DFT results

Within r²SCAN+D4, C₄S₄F₆ (space group P1̄) is found to have a formation energy per atom of -0.82 eV/atom. Within HSE, Sr₂AgZn₂P₃ (space group P6₃/mmc) is found to have a calculated band gap E_g of 0.23 eV. Within r²SCAN, AlTiMoO6 (space group Cmmm) is found to have a formation energy per atom of -2.82 eV/atom. Within GGA-PBE, CrVO₄ (space group Cmmm) is found to have a formation energy per atom of -2.14 eV/atom. Within r²SCAN+rVV10, Sr₂HgPb (space group Fm3̄m) is found to have a magnetization M of 0.00 μB per atom. Within r²SCANh, BaBi₂HfO₆ (space group R3) is found to have an atomic volume of 16.0 A^3/atom. Rb2Ir2F13 (space group P-1) was studied in r²SCAN, where its largest site-resolved magnetic moment equals 1.04 μ_B, its J_s equals 0.21 T and its absolute value of the spin polarization at E_F equals 100 %. Within r²SCAN, KBaZn₂P₂ (space group P6₃/mmc) (spin polarisation off) is found to have a K_0 of 47 GPa. VCl₄ (space group P2/m) was studied in r²SCAN+rVV10, where its largest site-resolved magnetic moment equals 0.96 μ_B, its J_s equals 0.00 T and its magnetic energy difference ΔE = E_other − E_FM (lowest-energy other order) equals -2 meV per magnetic atom. CaHSBr (space group P63mc) was studied in HSE, where its calculated band gap E_g equals 5.34 eV. K₂SnGeF₆ (space group R3) was studied in rev-vdW-DF2, where its calculated band gap E_g equals 4.20 eV. Measurements on CsLaNb2O7 (P4/mmm) find a volume of 15.49 Å³/atom (296 K, diffraction). Within r²SCAN, CsLaNb₂O₇ (space group P4/mmm) is found to have an atomic volume of 15.7 A^3/atom. Within r²SCAN, CdFe₂S₄ (space group Pc) is found to have a magnetization M of 0.00 μB per atom. Within r²SCAN, Y3Fe4Ni2Ge3Si3 (space group Imm2) is found to have a ρ of 6.34 g/cm3, an E_hull (compound itself excluded from the hull) of 44 meV atom⁻¹ and a density of states at the Fermi energy of 0.51 per eV per atom. LaCo (space group P6₃/mmc) was studied in r²SCAN, where its atomic volume equals 23.4 A^3/atom. RbSrSb (space group P4/nmm) was studied in r²SCAN, where its calculated band gap E_g equals 1.65 eV. cubic K2CrF6 (space group Fm-3m) was studied in r²SCAN+U fit to orders, where its magnon bandwidth from energy mapping equals 1 meV, its Weiss temperature θ from a fit to spin-configuration energies equals 1 K and its spin-wave stiffness D from energy mapping equals 2 meV Å². Within r²SCAN, Hf2TeO6 (space group P21/c) is found to have an atomic volume of 12.5 A^3/atom. Within r²SCAN+D4, C₅H₃NCl₄ (space group Cm) is found to have a formation energy per atom of -0.07 eV/atom. Within r²SCAN+U, Sr₃Pb₃Fe₂O₁₂ (space group R3) is found to have a formation energy per atom of -1.88 eV/atom. Within r²SCAN, KCrFeP₂ (space group P4/nmm) is found to have a largest site-resolved magnetic moment of 2.52 μ_B, a J_s of 0.00 T, an absolute value of the spin polarization at E_F of 0.0 % and a magnetic energy difference ΔE = E_other − E_FM (lowest-energy other order) of -131.8 meV per magnetic atom. PbBiCuFe2S6 (space group Cm) was studied in r²SCAN linear response, where its magnon bandwidth from linear-response theory equals 151 meV, its paramagnetic Curie temperature θ_p from linear-response theory equals -1051 K and its spin-wave speed c from linear-response exchange parameters equals 63.0 km s⁻¹. Within HSE, ZrSe₂S (space group P2₁/m) is found to have a calculated direct band gap of 1.64 eV, a ρ of 4.80 g/cm3 and an E_hull (compound itself excluded from the hull) of -15 meV atom⁻¹. Within GGA-PBE, AgAuF8 (space group C2/m) is found to have a formation energy per atom of -0.85 eV/atom.